Simulation summary

* Sc5CuSe6S2 (R3m): GGA-PBEsol volume 23 Å³/atom
* 4H hexagonal Ag, +1.5% shear deformation between [1-100] and [11-20]: GFN1-xTB (tight binding) energy relative to the unstrained cell 0.435 meV/atom, shear stress 0.451 GPa
* BaCaRuBO6 (F-43m): SevenNet-l3i5 (machine-learned potential) (remark: not the ground state; without LO-TO splitting) top optical phonon 649 cm-1
* HfRhNiZn (I-4m2): GGA-PBEsol energy of formation -0.6 eV/atom
* MgHg2Hf3Ti3Ag3 (Cmm2), +0.5% uniaxial deformation along [010]: optPBE-vdW density of states within about 0.4 eV of the Fermi level 0.667 states/eV per atom
* IrMoO5 (Amm2), P = 4 GPa: r²SCAN lattice constant a 3.744 Å, lattice constant b 3.896 Å, lattice constant c 12.30 Å, density 6.812 g/cm³, mean distance to the nearest neighbour 1.875 Å, shortest distance from O to its first shell of neighbours 1.763 Å
* HfPd2Cu (P4/mmm): LDA density of states within about 0.2 eV of the Fermi level 0.894 states/eV per atom, mean Fermi velocity 2.594 10⁵ m/s
* CrP2Se6 (R3): r²SCAN+rVV10 lattice constant a 6.157 Å, lattice constant c 19.95 Å, density 4.470 g/cm³, mean distance to the nearest neighbour 2.233 Å
* C4Cl6Ge2O4Ru (P21/c): rVV10 volume 21 Å³/atom; vs experimental value: volume 22.58 Å³/atom (diffraction)
* ZnV2Se4 (C2/m): r²SCAN lattice constant a 13.71 Å, lattice constant b 3.451 Å, lattice constant c 6.123 Å, density 6.177 g/cm³, mean distance to the nearest neighbour 2.502 Å, β of the conventional cell 116.2 °
* Ta4RuCo7 (P2/m), -1.2% biaxial strain in the (001) plane: GAM density of states within about 0.4 eV of the Fermi level 1.357 states/eV per atom, spin polarisation near the Fermi level -22.44 %, largest spin moment on one atom 1.129 μB
* alpha-TiAu, -0.8% uniaxial deformation along [001]: vdW-DF density of states within about 0.2 eV of the Fermi level 0.550 states/eV per atom, mean Fermi velocity 3.889 10⁵ m/s
* Li2MnCl4 (I-4), two-up, one-down spin sequence: DD-r²SCANH net moment 0.2 μB/atom
* Mo2CrNbN4 (P-3m1): HSE12s bulk modulus 350 GPa
* Ba2SrTi3O9 (Cm): GGA-PBEsol energy of formation -3.3 eV/atom
* Li2CaAg2P2 (R-3m): GGA-PBEsol volume 17 Å³/atom
* CaMn3SiGe3O12 (R-3): HSE (remark: not the ground state) largest spin moment on one atom 4.402 μB
* ZrVSe4 (P2/m): rev-vdW-DF2 volume 22 Å³/atom
* MoCo4Pt (F-43m): LDA density of states within about 0.2 eV of the Fermi level 1.466 states/eV per atom, spin polarisation near the Fermi level -52.25 %, shear modulus (Hill average) 143.1 GPa, Young's modulus (Hill average) 371.3 GPa, elastic constant C11 487.1 GPa, elastic constant C12 213.6 GPa
* Ru4Au5 (I4/mmm): r²SCAN density 16.23 g/cm³, mean distance to the nearest neighbour 2.645 Å, lattice constant a 8.566 Å, lattice constant c 3.875 Å, mean distance from the Au site to its 12 nearest neighbours 2.859 Å
* CrPt (Pmma): LDA net moment 0.0 μB/atom
* B11 TiAg (P4/nmm): LDA density of states within about 0.2 eV of the Fermi level 0.524 states/eV per atom
* BeCdHgTe3 (P3m1): mTASK hole mass (harmonic mean over directions) 0.245 m_e
* C5H6N2O5 (P-1), P = 3 GPa: DD-RSH-CAM (remark: doubtful: the k-points may have missed a band edge, or a crossing of bands) calculated band gap 4.8 eV
* ScTaO4 (P21), +3% shear strain between [100] and [010]: GGA-PBEsol calculated smallest direct gap 3.193 eV
* TiNb4 (C2/m), +1.6% uniaxial deformation along [100]: GGA-PBEsol volume 17 Å³/atom
* AgInTeS (I212121): mBJ calculated band gap 1.2 eV
* Sr2ZrIrO6 (C2/m), P = 6 GPa: r²SCAN volume 13 Å³/atom
* K2BaMnV2O8 (P-3m1), -2% equibiaxial strain in (11-20): HSE12 net moment 0.4 μB/atom
* Sr4Al5Zn (Amm2): r²SCAN volume 29 Å³/atom
* Ni6Al5Ga (Cmmm): MACE-MPA-0 (machine-learned potential) volume 12 Å³/atom
* MgAg2HfSe4 (I-4): r²SCAN elastic Debye temperature 154.2 K